DFT results

compound	symmetry	system	method	remark	result	experiment
SrGa2S4	Fddd	-	SCAN	-	volume 23.4 Å³ per atom	-
α-CaF<sub>2</sub>	-	-	rev-vdW-DF2	-	volume 13.5 Å³ per atom	volume 13.50 Å³/atom (100 K, diffraction)
o-Fe<sub>7</sub>C<sub>3</sub>	Pnma	-	DFT (PBEsol)	-	spin moment of Fe 1.73 μB	-
WOCl4	I4	-	PET-OMATPES (a learned potential that was trained on r2SCAN), at its own relaxed structure and not DFT's	-	volume 25.6 Å³ per atom	volume 23.94 Å³/atom (diffraction)
TmAu<sub>2</sub>	I4/mmm	-	revPBE	-	lattice constant a 3.731 Å; lattice constant c 9.049 Å	a = 3.644, c = 8.896 Å (diffraction)
K3Mo10O30	C2/m	-	rev-vdW-DF2	-	formation energy -2.14 eV per atom	-
Mn<sub>3</sub>Al<sub>2</sub>Si<sub>3</sub>O<sub>12</sub>	Ia-3d	-	DFT (PBEsol)	-	bulk modulus 169 GPa	bulk modulus 174 GPa (spessartine, 298 K)
ZrIrSn	P-62c	-	vdW-DF3-opt2	-	lattice constant a 7.352 Å; lattice constant c 7.341 Å	a = 7.321, c = 7.322 Å (single crystal, single-crystal X-ray diffraction)
alpha-MoO<sub>3</sub>	-	-	PBE0	it relaxed far from the starting structure	lattice constant a 16.380 Å; lattice constant b 3.653 Å; lattice constant c 3.910 Å	a = 13.853, b = 3.696, c = 3.961 Å (293 K, diffraction, on the paper's own axes)
CdI2-type GeI<sub>2</sub>	P-3m1	geometry: r2SCAN-rVV10	r2SCAN+rVV10 with independent particles and HSE06's gap, where absorption reaches 1 per μm	-	calculated optical gap 2.78 eV	band gap 2.59 eV (optical measurement)
YAB (YAl<sub>3</sub>(BO<sub>3</sub>)<sub>4</sub>)	R32	-	BLYP, Reuss's bound, as under hydrostatic pressure	-	bulk modulus 171 GPa	-
CeRhAs	Pnma	-	DFT (PBE)	-	volume 20.3 Å³ per atom	volume 19.92 Å³/atom (diffraction)
rocksalt CaSe	-	-	r2SCAN+D4	-	volume 25.9 Å³ per atom	-
lithium nitrate	R3̄c, #167	-	r2SCAN+rVV10	-	formation energy -1.09 eV per atom	formation enthalpy -482.9 kJ/mol (298.15 K, National Bureau of Standards evaluation of thermochemical measurements)
PbVO3Cl	Pnma	-	revPBE+D3	-	formation energy -1.84 eV per atom	-
GaN	-	with r2SCAN cell and atomic positions	G₀W₀@PBE	-	calculated band gap 3.27 eV	band gap 3.4 eV (hexagonal)
spinel CdIn<sub>2</sub>O<sub>4</sub>	Fd-3m	with r2SCAN cell and atomic positions	r2SCANh	-	calculated least direct gap 2.42 eV	-
Ni3TeO6	R3	-	vdW-DF-cx	-	formation energy -0.87 eV per atom	formation enthalpy -1265 kJ/mol (powder, 298 K, transpiration vapour pressure)
1T-CrTe<sub>2</sub>	-	-	SCAN	-	formation energy -0.32 eV per atom	-
fluorite-type SrCl2	Fm-3m	-	revPBE	-	elastic constant C33 60.8 GPa; elastic constant C44 6.8 GPa; elastic constant C66 6.8 GPa	C44 9.72 GPa (195 K, ultrasonic pulse echo)
α-BeCl2	Ibam	-	revPBE	it relaxed far from the starting structure	lattice constant a 7.216 Å; lattice constant b 12.853 Å; lattice constant c 5.302 Å	a = 5.285, b = 9.807, c = 5.227 Å (diffraction, on the paper's own axes)
gamma-CuBr	-	-	r2SCANh	-	calculated band gap 1.79 eV	band gap 2.91 eV (zinc blende, 300 K)
PtTe	R-3m	-	BEEF-vdW	-	formation energy -0.31 eV per atom	-
hcp Dy	P63/mmc	-	optB88-vdW	-	longitudinal speed of sound 2.94 km/s; transverse speed of sound 1.68 km/s; Debye temperature 178 K	longitudinal speed of sound 3000 m/s (hcp), transverse speed of sound 1720 m/s, Debye temperature 186 K